Computed values

Task: estimate the r²SCAN+rVV10 result for rock-salt BaS (Fm-3m).
Answer: high-frequency relative permittivity 4.41
Measurements on it find an electronic permittivity of 4.64 (rock-salt).

Q: What does vdW-DF2 give for CsSbS2 (P21/c)?
A: The E_f is -0.87 eV per atom.

Task: estimate the r²SCAN0 result for tetragonal Ca₁₂Al₁₄O₃₃ (No. 82) (remark: without LO-TO splitting).
Answer: highest phonon wavenumber at q = 0 (without LO–TO splitting) 956 1/cm

Q: What does AM05 give for wurtz-stannite Cu₂CdSiS₄?
A: The V/N is 18.8 Å³ per atom.
In the lab, Cu2CdSiS4 (Pmn21) shows a volume of 19.24 Å³/atom (diffraction).

Q: What does G₀W₀@r²SCAN+U give for tetragonal VMoO₅ (No. 85) (cell and atomic positions from r²SCAN+U+rVV10)?
A: The calculated minimum direct band gap is 2.71 eV.
In experiments on it, the optical gap is 0.9 eV (direct allowed plot, lower of two edges, photoacoustic spectroscopy).

Task: estimate the r²SCAN0 result for Ba3Gd2P4S16 (Pbcn).
Answer: V/N 25.6 Å³ per atom
In the lab, it shows a volume of 24.87 Å³/atom (293 K, diffraction).

Task: estimate the DFT-PBE result for rock salt AgF (remark: without LO-TO splitting).
Answer: highest phonon wavenumber at q = 0 (without LO–TO splitting) 159 1/cm
When it is measured, the zone-centre TO phonon is 5.1 THz, or 170 cm⁻¹ (NaCl structure).

Q: What does B3LYP give for rhombohedral MnPSe₃ (No. 148) (remark: it relaxed far from the starting structure)?
A: The calculated minimum direct band gap is 2.97 eV.
In experiments on it, the band gap is 2.29 eV (295 K, optical transmission).

Task: estimate the DFT-r2SCAN result for beta-Nb₃Br₈ (remark: without LO-TO splitting).
Answer: highest phonon wavenumber at q = 0 (without LO–TO splitting) 303 1/cm
Measurements on it find a highest zone-centre phonon of 310 cm⁻¹ (300 K, polarized Raman scattering).

Task: estimate the PET-OMATPES (a learned potential that was trained on r²SCAN), at its own relaxed structure and not DFT's result for GaCl3 (C2/m).
Answer: E_f -1.31 eV per atom
When GaCl3 (C2/m) is measured, the formation enthalpy is -525 kJ/mol, or -1.36 eV/atom (298 K, thermochemical tables).

Q: What does DFT-r2SCAN give for tetragonal HfAu₂ (No. 139)?
A: The V/N is 18.4 Å³ per atom.

Q: What does PBE0 give for CdSb-type ZnSb?
A: The V/N is 24.6 Å³ per atom.
Measurements on ZnSb (Pbca) find a volume of 24.41 Å³/atom (diffraction).

Q: What does vdW-DF-cx give for perovskite KCuF3 (I4/mcm) (remark: the same as without the splitting, since it is a metal in vdW-DF-cx)?
A: The highest Γ-point phonon frequency including LO-TO splitting is 433 1/cm.

Q: What does HSEsol give for anatase TiO₂?
A: The calculated band gap Eg is 3.68 eV.
In the lab, it shows a band gap of 3.2 eV (anatase, bulk).

Q: What does BLYP give for PtAs2 (Pa-3)?
A: The V/N is 19.8 Å³ per atom.
In experiments on PtAs2 (Pa-3), the volume is 17.71 Å³/atom (diffraction).

Task: estimate the PBE0 result for CsCl-type ScAg.
Answer: E_f -0.25 eV per atom
Experiment gives ScAg (Pm-3m) a formation enthalpy of -52.5 kJ/mol, or -0.272 eV/atom.

Task: estimate the optB86b-vdW result for orthorhombic Cs₂HgCl₄ (No. 62).
Answer: E_f -1.62 eV per atom

Q: What does PET-OMat, Reuss's bound at 300 K, on a structure that the potential relaxed and DFT didn't give for cubic EuB₆ (No. 221)?
A: The K0 is 153 GPa.
Measurements on it find a bulk modulus of 167 GPa (200 K, from elastic constants).

Q: What does B3LYP give for cubic BaZrO3 (Pm-3m)?
A: The isotropic modulus of rigidity is 96.8 GPa, the polycrystalline elastic modulus E is 241 GPa, the isotropic Poisson ratio ν is 0.243, the stiffness matrix element C11 is 298 GPa, the stiffness matrix element C12 is 85.1 GPa and the stiffness matrix element C13 is 85.1 GPa.
When it is measured, the shear modulus is 97.2 GPa (polycrystal, 96% dense, 298 K), the Young's modulus is 240.5 GPa (polycrystal, 96% dense, 298 K) and the Poisson's ratio is 0.237 (polycrystal, 96% dense, 298 K).

Q: What does HSE06+D3 give for cubic ThO₂ (No. 225)?
A: The isotropic modulus of rigidity is 103 GPa, the polycrystalline elastic modulus E is 266 GPa, the isotropic Poisson ratio ν is 0.292, the stiffness matrix element C11 is 395 GPa, the stiffness matrix element C12 is 123 GPa and the stiffness matrix element C13 is 123 GPa.
When it is measured, the shear modulus is 100 GPa (fluorite), the Young's modulus is 240 GPa (cubic), the Poisson's ratio is 0.297 (polycrystal, 298 K, resonance), the C11 is 367 GPa (fluorite, single crystal) and the C12 is 111.6 GPa (fluorite, single crystal, 300 K, time-domain Brillouin scattering).

Q: What does revPBE give for orthorhombic CaSnO₃ (No. 62)?
A: The E_f is -2.06 eV per atom.

Q: What does B3LYP give for monoclinic LiYbW₂O₈ (No. 13)?
A: The high-frequency relative permittivity is 3.88.

Task: estimate the rVV10 result for Fe3Al2Si3O12 (Ia-3d).
Answer: μ_spin(Fe) 3.43 μ_B

Task: estimate the r²SCAN-L result for 413 MAX phase AlTi₄N₃.
Answer: E_f -1.57 eV per atom

Task: estimate the r²SCAN0 result for monoclinic Ba₂ZnSi₂O₇ (No. 15).
Answer: calculated band gap Eg 7.07 eV

Task: estimate the r²SCANh result for geversite (PtSb₂).
Answer: calculated minimum direct band gap 0.50 eV
Experiment gives it a smallest direct gap of 0.4 eV.

Q: What does DFT-PBEsol give for α-Na₂B₄O₇?
A: The E_f is -2.41 eV per atom.
Experiment gives it a formation enthalpy of -786.4 kcal/mol (β, triclinic).

Task: estimate the DFT-r2SCAN result for eitelite Na₂Mg(CO₃)₂.
Answer: V/N 10.4 Å³ per atom
Experiment gives Na2Mg(CO3)2 (R-3) a volume of 10.54 Å³/atom (diffraction).

Task: estimate the r²SCAN+rVV10 result for C15 TaV₂ (No. 227).
Answer: stiffness matrix element C33 274 GPa, stiffness matrix element C44 26.8 GPa and stiffness matrix element C66 26.8 GPa

Task: estimate the DFT-HSE06 result for MgCu2-type ZrFe₂.
Answer: isotropic modulus of rigidity 69.5 GPa, polycrystalline elastic modulus E 176 GPa, isotropic Poisson ratio ν 0.262, stiffness matrix element C11 216 GPa, stiffness matrix element C12 76.6 GPa and stiffness matrix element C13 76.6 GPa
In the lab, it shows a shear modulus of 75.6 GPa (longitudinal and transverse sound velocities), a Young's modulus of 186 GPa (polycrystal, sound velocities) and a Poisson's ratio of 0.26 (polycrystal, derived from the sound-velocity E and G of Okada et al.).

Task: estimate the optB86b-vdW result for nickelphosphide (Ni₃P).
Answer: magnetic moment 0.00 μB per atom

Task: estimate the DFT-r2SCAN result for Ca2CuO3 (Immm).
Answer: K0 125 GPa